When EuTiO3 (Pm-3m) is measured, the Young's modulus is 280 GPa (from the resonant ultrasound elastic moduli of Li et al.), the C11 is 307.2 GPa (cubic perovskite, single crystal, 288 K, resonant ultrasound spectroscopy) and the C12 is 107.1 GPa (at 288 K, by resonant ultrasound spectroscopy, on a single crystal). We ran r2SCAN on EuTiO3 (space group Pm-3m) and found that its shear modulus of a randomly oriented polycrystal is 114 GPa, its isotropic modulus of elasticity E is 287 GPa, its orientation-averaged Poisson's ratio is 0.256, its elastic stiffness c11 is 365 GPa, its elastic stiffness c12 is 111 GPa and its elastic stiffness c13 is 111 GPa. When Ba2B6O9(OH)4 (space group P2_1, no. 4) is calculated with r²SCAN+D3, the lattice parameter along the a axis is 6.800 Å, the b-axis length is 8.696 Å, the unit-cell edge length c is 8.424 Å and the interaxial angle β is 100.59 deg. Measurements on IrAl (Pm-3m) find a formation enthalpy of -185 kJ/mol, or -0.961 eV per atom (give or take 0.018, by direct synthesis calorimetry). We ran revPBE on B2 IrAl and found that its heat of formation is -0.92 eV per atom. When Fe2CoSi (F-43m) is measured, a = 5.64 Å (polycrystal, 295 K, powder X-ray diffraction). When inverse Heusler Fe2CoSi is calculated with PBE0, the lattice parameter along the a axis is 5.712 Å. When Ni3P (space group I-4) is calculated with r²SCAN+D4, the elastic stiffness c33 is 306 GPa, the elastic stiffness c44 is 71.4 GPa and the elastic stiffness c66 is 84.4 GPa. We ran r²SCAN0 on CeIr2 (space group Fd-3m, no. 227) and found that its atomic volume is 18.4 Å³ per atom. In experiments on Mg2Si (Fm-3m), the refractive index is 3.65. We ran PBE on antifluorite magnesium silicide (remark: of the electrons alone, at long wavelengths) and found that its index of refraction is 3.93 and its Δn is 0.000. When HfB2 (P6/mmm) is measured, a = 3.141 Å (hexagonal). When hexagonal hafnium diboride is calculated with r²SCAN-L, the lattice parameter along the a axis is 3.136 Å and the unit-cell edge length c is 3.504 Å.